As measured, K2AgBi (C2221) has a volume of 35.01 Å³/atom (diffraction). DFT-PBE predicts that K2AgBi [Cmcm, no. 63] has a volume of 37.0 Å^3/atom.

DFT-PBE gives Hg2ZnS2Se [P3m1, no. 156] (on the lattice of Cd2ZnS2Se) (remark: doubtful) an arithmetic mean of the Voigt and Reuss shear moduli of 16.28 GPa, an E_Hill of 44.58 GPa, a C11 of 77.16 GPa, a C12 of 43.27 GPa, a C13 of 42.67 GPa and a C33 of 102.4 GPa.